Computed values

B4N3P (R-3m), freestanding sheet, number of layers: 2 | HSE06@PBE | computed energy band gap 4.0 eV
Cd2InGa3O8 (R-3m) | HSE06@PBE | computed energy band gap 2.9 eV
MgCdS2(11-20) surface (P3m1), slab thickness = 8.1 Å | PBE+D3 | computed energy band gap 2.5 eV
GeSi5 (C2/m) | r²SCANh | computed energy band gap 1.1 eV
In2Al3PAs4 (Imm2) | DFT (PBE) | computed energy band gap 1.3 eV
LuF3 (P-3m1) | HSE06 hybrid DFT | computed energy band gap 9.4 eV
Pb2SeTe (P4mm) | r2SCAN meta-GGA | computed energy band gap 0.7 eV [observed: PbSe0.5Te0.5 (alloy, Fm-3m): band gap 0.3 eV (300 K, optical gap)]
In4Al2P5As (Pm) | SCAN | computed energy band gap 1.5 eV
alumotantite (AlTaO4), (010) facet, slab thickness = 11.4 Å | DFT (PBE) | computed energy band gap 3.4 eV
Co3Fe3P4 (Pmm2) | DFT (PBE) | computed energy band gap 0.0 eV
2H-Si | HSE06 hybrid DFT | computed energy band gap 1.3 eV [observed: band gap 1.2 eV (4-layer polytype, optical transmission)]
Sb2O3 (Pccn), (001) surface, 5.4 Å film | PBEsol+D3(BJ) | computed energy band gap 0.4 eV [observed: Sb2O3 (Pccn): optical gap 3.32 eV (taking the transition as direct, at an unstated temperature, by diffuse reflectance, on a powder)]
1T-HfS2 (P-3m1), sheet, 2 layers | HSE06 hybrid DFT | computed energy band gap 1.9 eV [observed: bulk HfS2 (P-3m1): band gap 1.9 eV]
SrHfZn4Sb4 (P2/m) | DFT (PBE) | computed energy band gap 0.0 eV
Hf2TiS6 (C2/m), freestanding sheet, number of layers: 2 | HSE03 | computed energy band gap 1.1 eV
Si3Ge2Sn (P3m1), (11-20) surface, 8.1 Å film, hydrogen-capped | HSE06@PBE | computed energy band gap 1.8 eV
Cs4Sb3As3 (Cm) | HSE06@PBE | computed energy band gap 0.8 eV
NbVN2 (P3m1) | vdW-DF-cx | computed energy band gap 0.0 eV
K2TaNbO6 (P4/mmm) | r2SCAN meta-GGA | computed energy band gap 2.1 eV [observed: KTa0.5Nb0.5O3 (alloy): band gap 3.6 eV]
GeSiO4(001) surface (P2_1), slab thickness = 14.1 Å | DFT-LDA | computed energy band gap 2.9 eV
wurtzite BeO(10-10) surface (P6_3mc), slab thickness = 9.3 Å | DFT (PBEsol) | computed energy band gap 5.7 eV [observed: bulk BeO (P63mc): band gap 10.5 eV]
3R-MoSe2 (R3m), sheet, 1 layer | HSE06@PBE (remark: doubtful: the step to a band edge, which was taken from another method's bands, may not hold here) | computed energy band gap 2.0 eV [observed: MoSe2 (R3m): optical gap 1.54 eV (nanostructure, 1 layer, photoluminescence)]
Sn2GeSTe2 (P3m1), (11-20) surface, 6.3 Å film | r2SCAN meta-GGA | computed energy band gap 0.5 eV
MgZnSe2(11-20) surface (P3m1), slab thickness = 4.1 Å | HSE06@PBE | computed energy band gap 3.9 eV
L11 CoPt(10-10) surface (R-3m), slab thickness = 4.6 Å | DFT (PBEsol) | computed energy band gap 0.0 eV [observed: bulk CoPt (phase not stated): band gap 0 eV (metallic, no gap)]
InAlO3 (Cm) | HSE06@PBE | computed energy band gap 3.6 eV
SnBiSbTe4 (R3m) | optB88-vdW | computed energy band gap 0.3 eV
wurtzite ZnTe (P63mc), (10-10) surface, 11.1 Å film | HSE06@PBE | computed energy band gap 2.6 eV [observed: ZnTe (P63mc): band gap 2.3 eV (nanostructure, micro-photoluminescence of single nanowires at room temperature)]
Sc2Se2Te (R3m), freestanding sheet, number of layers: 3 | HSE06 hybrid DFT | computed energy band gap 0.8 eV
hcp Cu(10-10) surface, slab thickness = 10.9 Å | DFT (PBEsol) | computed energy band gap 0.0 eV [observed: bulk Cu (phase not stated): band gap 0 eV (a metal, no gap)]
SiO2, thin (010)-oriented layer, ≈9 Å thick, O → Se substitution at the outermost O sites | DFT (PBE) | computed energy band gap 0.7 eV
clausthalite (PbSe) | PBE0 | computed energy band gap 1.5 eV [observed: band gap 0.26 eV (NaCl type, at L)]